{"compound": "Li₂MnO₃", "space_group": "Immm", "expt.": "Li2MnO3 (C2/m): ordered moment 2.296 μB (single crystal, for Mn, 10 K, single-crystal neutron diffraction)", "method": "r2SCAN+U", "maximum atomic magnetic moment μ_max [μ_B]": 2.61, "saturation magnetisation μ_0M_s [T]": 0.00, "energy gain of the FM state over the most stable alternative spin configuration [meV per magnetic atom]": -38.7}
{"compound": "AgF₆FeLi₂", "space_group": "R3", "method": "r2SCAN+U", "maximum atomic magnetic moment μ_max [μ_B]": 4.07, "saturation magnetisation μ_0M_s [T]": 0.00, "energy gain of the FM state over the most stable alternative spin configuration [meV per magnetic atom]": -1}
{"compound": "ILa₂Ru₂", "space_group": "R3̄m", "method": "r2SCAN+rVV10", "remark": "the magnetic order is undecided", "maximum atomic magnetic moment μ_max [μ_B]": 0.65, "saturation magnetisation μ_0M_s [T]": 0.11, "absolute spin polarisation at the Fermi level [%]": 15, "energy gain of the FM state over the most stable alternative spin configuration [meV per magnetic atom]": 0.0}
{"compound": "MoSnTi", "space_group": "Cmcm", "method": "DFT-r2SCAN", "maximum atomic magnetic moment μ_max [μ_B]": 0.38, "saturation magnetisation μ_0M_s [T]": 0.02, "absolute spin polarisation at the Fermi level [%]": 23}